DFT results

compound; space group; theory; cell volume per atom [A^3/atom]; experiment
face-centered cubic Co; -; DFT-LDA; 10.1; volume 11.13 Å³/atom (diffraction)
diamond cubic Si; Fd-3m; SevenNet-0 (machine-learned potential); 20.4; volume 20.02 Å³/atom (diffraction)
ordered Mg₀.₅Zn₀.₅Te; R3m; revPBE; 32.9; -
ordered Sc₀.₇₅Al₀.₂₅N; C2/m; SevenNet-l3i5 (machine-learned potential); 10.9; -
AlCl₃; C2/m; r²SCAN+D4; 22.4; volume 22.09 Å³/atom (diffraction)
C54 TiSi₂; Fddd; GGA-PBE; 14.2; volume 14.14 Å³/atom (diffraction)
BiSbSe2Te; R3m; r²SCAN+rVV10; 29.9; -
Sr₂N; R3̄m; r²SCAN+D3(BJ); 29.2; -